Computed values

F2KO2Os (space group C2221) / r2SCAN+rVV10 / formation energy: -1.98 eV per atom
zinc silicate phase II / DD-r2SCANH with spin-orbit coupling / calculated band gap: 6.42 eV [measured: Zn2SiO4 (willemite, R-3): band gap 5.4 eV]
V3MnN (space group Pm-3m) / r2SCAN / volume: 12.2 Å³ per atom
Heusler Cu2MnSn / r2SCAN / formation energy: 0.01 eV per atom
FeO8RbS2 (space group P2/m) / HSE06 / calculated band gap: 2.42 eV
FeNa2O3 (space group Fdd2) / r2SCAN+U / density: 3.92 g/cm³
F4MgNa2 (space group Pbam) / r2SCAN / density: 2.97 g/cm³ / energy above competing phases: 12 meV/atom / cohesive energy: 4.39 eV/atom
BiK5O5 (space group C2/m) / r2SCAN / density: 3.89 g/cm³ / cohesive energy: 3.22 eV/atom
TlPbI3 (space group Cmcm) / r2SCAN / calculated band gap: 2.53 eV [measured: band gap 2.3 eV]
Cl6MoNa (space group P-1) / r2SCAN+U+rVV10 / density: 2.80 g/cm³ / energy above competing phases: 32 meV/atom
NbO6ScSn2 (space group R3m) / HSE06 / calculated least direct gap: 3.38 eV
CoGa8V (space group Pm-3m) / r2SCAN, from the Fermi surface / mean plasma frequency: 4.06 eV
Eu2MoO4S2 (space group I-42m) / r2SCAN / largest atomic moment: 6.30 μB / magnetisation: 0.00 T / size of the spin polarisation at Fermi level: 0.0 % / lead of parallel spins over the best other order: -8 meV per magnetic atom
InPt2Sr2 (space group Cmmm) / r2SCAN / net magnetic moment: 0.00 μB per atom
BaNaP (space group P-62m) / HSE06 / net magnetic moment: 0.00 μB per atom
Cr3GdGe2 (space group P6/mmm) / r2SCAN / volume: 17.8 Å³ per atom
Mn3O4 (space group I41/amd) / r2SCAN+U / formation energy: -2.06 eV per atom [measured: formation enthalpy -1387 kJ/mol, or -2.054 eV/atom (298 K)]
Ba3P4 (space group Fdd2) / HSE06 / calculated least direct gap: 1.11 eV
SbSc2 (space group I4/mmm) / r2SCAN+rVV10 / volume: 23.2 Å³ per atom [measured: SbSc2 (P4/nmm): volume 23.09 Å³/atom (293 K, diffraction)]
AlMn2Ni (space group Pmma) / r2SCAN+rVV10 / formation energy: -0.29 eV per atom
O9Rb6Te2 (space group C2/c) / DD-r2SCANH with spin-orbit coupling / excess of the least direct gap over the band gap by DD-r2SCANH: 0.00 eV
CrF4Sr (space group I4/mcm) / r2SCAN+U / volume: 14.7 Å³ per atom [measured: volume 14.64 Å³/atom (diffraction)]
AgRuF7 (space group P21), transition: Néel / PBE force theorem / Curie-Weiss temperature by the force theorem: -46 K / magnon bandwidth by the force theorem: 23 meV / magnon speed by the force theorem: 12.8 km/s
LiNaS (space group P4/nmm) / HSEsol / calculated band gap: 4.22 eV
AlBiMg2O6 (space group C2/m) / r2SCAN / calculated least direct gap: 1.63 eV
As2KO8Ta (space group P-3m1) / r2SCAN / density: 4.41 g/cm³ / energy above competing phases: 20 meV/atom / cohesive energy: 5.08 eV/atom
V3O2F4 (space group Pbcn) / r2SCAN+rVV10 / largest atomic moment: 1.77 μB / magnetisation: 0.82 T / lead of parallel spins over the best other order: 2 meV per magnetic atom
Li7VN4 (space group I-42m) / HSE06 / calculated band gap: 3.94 eV
Nb4Ta3V (space group Im-3m) / r2SCAN / bulk modulus: 178 GPa
SrMnCl4 (space group I41/a), compare: mixture / RPBE / band gap in RPBE: 2.96 eV
K9Pb (space group P63/m) / r2SCAN / largest atomic moment: 0.06 μB / magnetisation: 0.01 T / size of the spin polarisation at Fermi level: 13 % / lead of parallel spins over the best other order: 72 meV per magnetic atom
BF6Na3 (space group C2/m) / r2SCAN / volume: 12.9 Å³ per atom